1. alpha-Li₃AlH₆: the RPA on a reaction (on r²SCAN's orbitals) energy required to liberate one H₂ molecule at the RPA level 0.41 eV per molecule
2. CsNa₂Sb in Pmmn: r²SCAN+rVV10 net spin moment 0.00 μB/atom
3. orthorhombic HoFeO₃: DFT (r2SCAN) formation energy from the elements -2.85 eV/atom; vs expt.: formation enthalpy = -1389 kJ/mol (compiled experimental thermochemistry)
4. NaIrS₂ in R-3m: DFT (r2SCAN) formation energy from the elements -0.85 eV/atom
5. RbHgSb in P6₃/mmc: MS2 average volume per atom 36.9 Å³/atom
6. Mn₃Pt₅ in Cmmm: DFT (r2SCAN) D_calc 15.94 g/cm^3, energy above the lowest-energy combination of other phases -4 meV per atom, E_coh 5.40 eV/atom, density of states at the Fermi level 0.43 per eV per atom
7. Mn₃Co₂ in P4₁32: DFT (r2SCAN) bulk modulus B0 119 GPa
8. luzonite (Cu₃AsS₄): DFT (r2SCAN) D_calc 4.51 g/cm^3, energy above the lowest-energy combination of other phases 22 meV per atom, E_coh 3.57 eV/atom; vs expt.: density = 4.478 g/cm³ (lusonite, 298 K, mineral, pycnometric)
9. Cr5Si in Cmmm: DFT-PBEsol D_calc 7.15 g/cm^3, energy above the lowest-energy combination of other phases 69 meV per atom, density of states at the Fermi level 0.41 per eV per atom
10. Nb₅Se₈ in C2/m: r²SCAN+rVV10 net spin moment 0.00 μB/atom
11. hexagonal Sc3In in P63/mmc: DFT (r2SCAN) net spin moment 0.47 μB/atom; vs expt.: saturation moment per atom = 0.03 μB
12. Ga₂Si₂O₇ in P2₁/c: DFT (r2SCAN) D_calc 4.234 g/cm^3, energy above the lowest-energy combination of other phases 32 meV per atom, E_coh 5.70 eV/atom